At the r²SCAN level, Ca2RuGa3 (space group R-3m) shows a unit-cell parameter a of 5.502 Å, a lattice parameter c of 12.97 Å, a D_calc of 5.722 g/cm³, a mean nearest-neighbour distance of 2.821 Å and a mean nearest-neighbour (NN) distance of calcium for a coordination number of 16 of 3.221 Å. At the PBEsol level, Ga2AlN2P (space group Imm2) shows a unit-cell parameter a of 3.385 Å, a lattice parameter b of 10.14 Å, a lattice parameter c of 4.782 Å, a D_calc of 4.560 g/cm³, a mean nearest-neighbour distance of 1.991 Å and a shortest bond length from P to its first coordination sphere of 2.284 Å. In the lab, KNbO3 (P4mm) shows a = 3.997, c = 4.063 Å (tetragonal). In the lab, KNbO3 (Amm2) shows a density of 4.59 g/cm³ (298 K). According to r²SCAN, tetragonal KNbO3 has a unit-cell parameter a of 3.976 Å, a lattice parameter c of 4.105 Å, a D_calc of 4.606 g/cm³, a mean nearest-neighbour distance of 2.092 Å, a shortest bond length from Nb to its first coordination sphere of 1.845 Å and a largest Nb–ligand distance in the first coordination shell of 2.260 Å. Measurements on unstrained In2O3 (cubic, Ia-3) find a density of 7.18 g/cm³ (298 K). At the HSE06 level, In2O3 (space group C2/m) (+1.5% uniaxial strain along [100]) shows a unit-cell parameter a of 13.89 Å, a lattice parameter b of 3.276 Å, a lattice parameter c of 8.240 Å, a D_calc of 7.540 g/cm³, a mean nearest-neighbour distance of 2.131 Å and a shortest bond length from In to its first coordination sphere of 2.099 Å. At the PBEsol level, SrSe2 (space group C2/m) (remark: doubtful: a label or description may not fit the structure that was computed) shows a unit-cell parameter a of 6.015 Å and a lattice parameter β (conventional cell) of 112.9 deg. Measurements on In2Ge2O7 (C2/m) find a = 6.647, b = 8.773, c = 4.918 Å (300 K, X-ray diffraction, on the paper's own axes). According to PBEsol, thortveitite-type In2Ge2O7 (space group C2/m) has a unit-cell parameter a of 6.654 Å, a lattice parameter b of 8.868 Å, a lattice parameter c of 4.960 Å, a D_calc of 5.649 g/cm³, a mean nearest-neighbour distance of 1.823 Å and a lattice parameter β (conventional cell) of 102.1 deg. At the r²SCAN level, ScAlN2 (space group R-3m) shows a unit-cell parameter a of 3.032 Å, a lattice parameter c of 29.69 Å, a D_calc of 4.213 g/cm³, a mean nearest-neighbour distance of 2.127 Å, a shortest bond length from Al to its first coordination sphere of 2.079 Å and a largest Al–ligand distance in the first coordination shell of 2.099 Å. When TiSi2 (Cmcm) is measured, a = 3.55, b = 13.49, c = 3.55 Å (film, X-ray diffraction, on the paper's own axes). When unstrained TiSi2 (C49, Cmcm) is measured, the density is 3.9 g/cm³. According to r²SCAN, C49-TiSi2 (+4.5% uniaxial strain along [001]) has a unit-cell parameter a of 3.481 Å, a lattice parameter b of 13.41 Å, a lattice parameter c of 3.725 Å, a D_calc of 3.973 g/cm³, a mean nearest-neighbour distance of 2.529 Å and a shortest bond length from Si to its first coordination sphere of 2.415 Å.